Compound; Symmetry; System; Functional; Theoretical Eg (direct) [eV]; expt.
cubic ordered LiBr0.75Cl0.25; #221; [001]–[110] shear strain: +3.38%; DFT (PBEsol); 5.160; -
4H-silicon carbide; #186; ε_[0001] = -0.8%, uniaxial; DFT (PBE); 3.363; unstrained SiC (cubic, F-43m): smallest direct gap 6.0 eV (300 K)
Ga3AlP3As; Amm2; +2.4% uniaxial strain along [100], other dimensions held; PBE0@PBE; 2.514; -
tetragonal Al3PAs2; #119; +3.6% uniaxial deformation along [001], cell otherwise fixed; HSE06@PBE; 2.521; -
beta-indium monoselenide; #194; -; GW (G0W0 from PBEsol); 0.919; band gap 1.27 eV (300 K, optical absorption)
trigonal In2AlP2As; #156; -; GW (G0W0 from PBE); 1.369; -
SiO2; I41/amd; -; revPBE; 6.401; SiO2 (P42/mnm): optical gap 8.75 eV (single crystal, 290 K, optical absorption threshold)
tetragonal ordered Hf0.5Zr0.5O2; #115; -; GW (G0W0 from PBE); 5.946; -